DFT results

| compound | space group | system | expt. | method | remark | IP [eV] |
|---|---|---|---|---|---|---|
| α-germanium(II) selenide (201) | - | top layer Se, then Se and 2 Ge, from the bulk band edges | GeSe (orthorhombic (GeS-type, Pnma)): ionisation energy = 5.47 eV (photoemission) | r2SCAN+rVV10 | - | 5.3 |
| trigonal NaTb(SO4)2·H2O (10-10) | P3121 | top layer O, then O and O, from the bulk band edges | - | HSE06 | 4f levels left out | 9.0 |